Compound; Space group; Case; measured; Functional; Computed min. direct gap [eV]
Ba2TiPbO6; P4/mmm; -; -; LDA; 0.400
LaBiSc2O6; P-3m1; -; -; PBEsol0; 4.081
zinc-blende AlP; F-43m; +2.4% biaxial strain in the (110) plane, other dimensions held; unstrained AlP (F-43m): smallest direct gap = 3.62 eV (experimental value from Madelung's handbook); GW (G₀W₀@PBE); 3.378
α-NaVO3; C2/c; +1% biaxial strain in the (100) plane; unstrained NaVO3 (C2/c): band gap = 3.1 eV (powder, 295 K, diffuse reflectance); HSE06; 4.845
gold monobromide; -; nanosheet, +6% uniaxial strain in its plane, at right angles to a shortest lattice vector, other dimensions held; -; HSEsol; 3.150
SnGe3S4; Pm; -; Ge0.75Sn0.25S (Pnma): smallest direct gap = 1.43 eV (nanostructure, diffuse reflectance); r²SCAN; 1.393
ordered Rb0.6Na0.4Br; I4/mmm; +1.5% biaxial strain in the (001) plane; -; HSE06; 4.918
Pd2TeSeS2; -; nanosheet, +1% biaxial strain in its plane; -; r²SCAN; 1.664